Experiment gives Al0.5In0.5N (alloy, wurtzite, P63mc) an optical gap of 2.56 eV (film, sputtered on sapphire, degenerate n-type 10^20-10^21 cm-3, Burstein-Moss shifted).
Task: estimate the HSE06 result for the V_{In}× defect (site 1 of 3) in AlInN₂ in P3m1 (36-atom cell).
Answer: calculated widest DOS gap near the Fermi level EF 0.591 eV, calculated energy of the lowest unoccupied state relative to the highest occupied state 0.591 eV, net spin magnetization integrated over the cell 3 μB and maximum atom-resolved spin moment 0.543 μB

Q: What does mBJ give for layered α-AlLiO₂?
A: The calculated widest DOS gap near the Fermi level EF is 8.604 eV and the calculated energy of the lowest unoccupied state relative to the highest occupied state is 8.604 eV.

Task: estimate the LAK result for a sheet of As₂Se₃.
Answer: calculated widest DOS gap near the Fermi level EF 1.785 eV and calculated energy of the lowest unoccupied state relative to the highest occupied state 1.785 eV

Task: estimate the HSE06@PBE result for Ge₃Si₃N₈ in P6̄.
Answer: calculated widest DOS gap near the Fermi level EF 4.742 eV and calculated energy of the lowest unoccupied state relative to the highest occupied state 4.742 eV

Measurements on Mo0.25W0.75S2 (alloy, P63/mmc) find an optical gap of 1.9 eV (1 layer, reflectance contrast at room temperature).
Q: What does PBE+D3(BJ) give for the Sb_{Mo} defect in MoW₃S₈ in Imm2 (1 in 4) (remark: doubtful: the moment doesn't fit the electron count, so bands are partly filled on this k-mesh)?
A: The calculated widest DOS gap near the Fermi level EF is 0.433 eV and the calculated energy of the lowest unoccupied state relative to the highest occupied state is 0.000 eV.

Task: estimate the PBEsol result for Pd substituting for Li in LiAg3I4 in P-43m (1 in 4).
Answer: calculated widest DOS gap near the Fermi level EF 1.131 eV and calculated energy of the lowest unoccupied state relative to the highest occupied state 0.000 eV

Experiment gives undoped Al2O3 (phase not stated) a band gap of 8.7 eV (approximate value).
Q: What does HSE06@PBE give for the N_{O} defect (site 2 of 3) in Al₂O₃ in R3m (1 in 21)?
A: The calculated widest DOS gap near the Fermi level EF is 2.876 eV, the calculated energy of the lowest unoccupied state relative to the highest occupied state is 2.208 eV, the net spin magnetization integrated over the cell is 1 μB and the maximum atom-resolved spin moment is 0.242 μB.

Q: What does HSE06@PBE give for the Sn_{Hf}× defect (site 3 of 3) in SnHf₄GeSi₂O₁₆ in P4̄m2 (24-atom cell)?
A: The calculated widest DOS gap near the Fermi level EF is 4.381 eV and the calculated energy of the lowest unoccupied state relative to the highest occupied state is 4.381 eV.

Q: What does PW91 give for CsRbCl2 in P4/mmm?
A: The calculated widest DOS gap near the Fermi level EF is 5.187 eV and the calculated energy of the lowest unoccupied state relative to the highest occupied state is 5.187 eV.

Q: What does mBJ give for B substituting for Si in Ge5Si in Imm2 (20% B)?
A: The calculated widest DOS gap near the Fermi level EF is 0.811 eV and the calculated energy of the lowest unoccupied state relative to the highest occupied state is 0.000 eV.

Q: What does HSE06 give for Ti₃SrBa₂O₉ in P4mm?
A: The calculated widest DOS gap near the Fermi level EF is 3.222 eV and the calculated energy of the lowest unoccupied state relative to the highest occupied state is 3.222 eV.

Q: What does HSE06 give for MgHg2ZnS4 in Pmm2?
A: The calculated widest DOS gap near the Fermi level EF is 1.660 eV and the calculated energy of the lowest unoccupied state relative to the highest occupied state is 1.660 eV.

Experimentally, FeP2 (Pnnm) has a band gap of 0.4 eV (C18).
Task: estimate the mBJ result for zuktamrurite (FeP₂).
Answer: calculated widest DOS gap near the Fermi level EF 0.883 eV and calculated energy of the lowest unoccupied state relative to the highest occupied state 0.883 eV

In experiments on GaP0.75As0.25 (alloy, F-43m), the band gap is 2.12 eV (300 K, indirect, single-crystal epitaxial film, optical measurement).
Q: What does PBE0@PBE give for Ga₄AsP₃ in P4̄3m?
A: The calculated widest DOS gap near the Fermi level EF is 2.576 eV and the calculated energy of the lowest unoccupied state relative to the highest occupied state is 2.576 eV.

Task: estimate the HSE06 result for the V_{Mn}× defect in Al₂MnO₄ spinel (28-atom cell).
Answer: calculated widest DOS gap near the Fermi level EF 2.555 eV, calculated energy of the lowest unoccupied state relative to the highest occupied state 0.000 eV, net spin magnetization integrated over the cell 5 μB and maximum atom-resolved spin moment 4.249 μB

Task: estimate the PBE0@PBE result for Ge2Si in Pmn21.
Answer: calculated widest DOS gap near the Fermi level EF 1.681 eV and calculated energy of the lowest unoccupied state relative to the highest occupied state 1.681 eV

Q: What does PBE0@PBE give for the Ge_{Si}× defect in SnGeSi₂O₈ in C2 (24-atom cell)?
A: The calculated widest DOS gap near the Fermi level EF is 5.858 eV and the calculated energy of the lowest unoccupied state relative to the highest occupied state is 5.858 eV.

Q: What does HSE06@PBE give for Zn5S2Te3 in Cm?
A: The calculated widest DOS gap near the Fermi level EF is 1.158 eV and the calculated energy of the lowest unoccupied state relative to the highest occupied state is 1.158 eV.

Task: estimate the HSE06@PBE result for the Se_{Te} defect in Ag₂Mg₃Te₄ in P4̄3m (1 in 16).
Answer: calculated widest DOS gap near the Fermi level EF 1.752 eV and calculated energy of the lowest unoccupied state relative to the highest occupied state 1.752 eV

Q: What does HSE06 give for Al₂GaScO₆ in R3?
A: The calculated widest DOS gap near the Fermi level EF is 6.317 eV and the calculated energy of the lowest unoccupied state relative to the highest occupied state is 6.317 eV.

Task: estimate the r2SCAN+D3(BJ) result for the N_{O} defect (site 6 of 6) in ZnSn₇O₈ in Pmm2 (12.5% N).
Answer: calculated widest DOS gap near the Fermi level EF 0.225 eV and calculated energy of the lowest unoccupied state relative to the highest occupied state 0.000 eV

Task: estimate the PBE+D3(BJ) result for the Ga_{In} defect (site 2 of 4) in In₄Se₃S in P3m1 (1 in 16).
Answer: calculated widest DOS gap near the Fermi level EF 0.380 eV and calculated energy of the lowest unoccupied state relative to the highest occupied state 0.380 eV

Experiment gives unstrained SrSe (Fm-3m) a band gap of 3.81 eV (single crystal, optical spectra).
Q: What does r2SCAN give for SrSe in I4/mmm (under +3% of biaxial strain in the (001) plane)?
A: The calculated widest DOS gap near the Fermi level EF is 2.617 eV and the calculated energy of the lowest unoccupied state relative to the highest occupied state is 2.617 eV.

In experiments on MnSe (NaCl type, Fm-3m), the band gap is 2.5 eV.
Task: estimate the rSCAN result for MnSe in R3̄m.
Answer: calculated widest DOS gap near the Fermi level EF 1.256 eV and calculated energy of the lowest unoccupied state relative to the highest occupied state 1.256 eV